{"compound": "CsCl-type potassium iodide", "method": "DFT-LDA", "volume [Å³/atom]": 35, "measured": "KI (Fm-3m): volume 44.09 Å³/atom (diffraction)"}
{"compound": "rhombohedral Cs₂CdS₂O₆", "space_group": "R3̄m", "method": "GGA-PBEsol", "volume [Å³/atom]": 17}